With PBE, we obtain for a (11-20) slab of wurtzite SiGe (P6_3mc) (H-terminated 7.9 Å slab) an ionization potential (IP) of 4.79 eV.

Calculations on a nanosheet of InGaSe2 (P-3m1) (3L) with PBEsol+D3(BJ) (remark: doubtful) yield an EA of 4.64 eV.

In experiments on VSe2 (P-3m1), the work function is 5 eV (film, 1 layer, 300 K, synchrotron photoemission). With LDA, we obtain for a sheet of VSe2 (P-3m1) (2 layers) (remark: not the ground state; doubtful) an electron work function of 5.34 eV.

With PET-OMat-S (machine-learned potential), we obtain for Sc4FeCo3Rh4 (P2/m) a volume of 15.2 Å^3/atom.

Calculations on a (001) slab of VF2 (P4_2/mnm) (film thickness 8.1 Å) with HSE06 yield a total magnetic moment per atom of 1.00 μB/atom.

Calculations on a (110) slab of RbKCl2 (P4/mmm) (film thickness 12.5 Å) with PBEsol (remark: doubtful: it includes the strain energy of another functional's geometry) yield a γ_surf of 0.10 J m⁻².

Calculations on a (010) slab of Fe2CoPt (Immm) (film thickness 6.4 Å) with PBE yield an electron work function of 5.00 eV.

With PBE, we obtain for a (11-20) slab of Ga2AlP2As (P3m1) (film thickness 5.9 Å) an ionization potential (IP) of 5.41 eV.

With PW91, we obtain for a neutral Bi vacancy (site 3 of 4) in CsBi (P21/c) (32-atom cell, Cs-rich) (remark: doubtful: it includes the strain energy of another functional's geometry) a defect formation energy of -0.02 eV.

With r2SCAN+rVV10, we obtain for TiTa7Al2C6 (P3m1) (remark: doubtful: it includes the strain energy of another functional's geometry) a ΔHf of -0.74 eV/atom.

When undoped SiO2 (P42/mnm) is measured, the optical gap is 8.75 eV (single crystal, 290 K, optical absorption threshold). Calculations on V_O^{×} in stishovite (SiO2) (24-atom supercell) with r2SCAN yield a theoretical largest gap near EF of 4.243 eV and a theoretical gap between the highest occupied and lowest unoccupied levels of 4.243 eV.

With PBE, we obtain for YScAl4N6 (Cm) a static dielectric constant of 12.2.

Calculations on a nanosheet of Al4Ga2Te3Se3 with PBE (remark: doubtful) yield an EA of 3.63 eV.

In the lab, Ge (Fd-3m) shows a volume of 22.64 Å³/atom (298 K, diffraction). Calculations on Ge (Ia-3) with PBEsol yield a volume of 21.0 Å^3/atom.

Calculations on the (11-20) surface of ZrMoN2 (P-6m2) (9.0 Å film) with LDA yield an electron work function of 3.65 eV.

With r2SCAN, we obtain for W_Mo in Ti2NbMoN4 (P-3m1) (1-in-4 replacement) a DOS within ~0.4 eV of EF of 0.567 states/eV per atom.